Compound, Symmetry, System, Method, Remark, Volume [Å³/atom], measured
orthorhombic Mo2PtRh, "Cmmm, No. 65", -, SCAN, -, 14.6, -
orthorhombic ScZr4Mg, "Cmmm, No. 65", -, HSE12s, -, 23.9, -
trigonal AcCuSeO6, "P312, No. 149", -, GGA-PBEsol, -, 12.9, -
orthorhombic Fe2InB2, "Cmmm, No. 65", -, HSE, not the ground state, 10.6, -
rhombohedral LaPb3, "R-3m, No. 166", -, GGA-PBEsol, -, 29.1, LaPb3 (Pm-3m): volume 29.52 Å³/atom (diffraction)
trigonal LaPbSbO6, "P312, No. 149", external pressure of 20 GPa, r²SCAN, -, 13.1, -
orthorhombic MgY2Co2, "Immm, No. 71", external pressure of 1.5 GPa, r²SCAN, -, 19.2, -
hexagonal YCuIn, "P-62m, No. 189", -, r2SCAN+D3(BJ), -, 20.5, -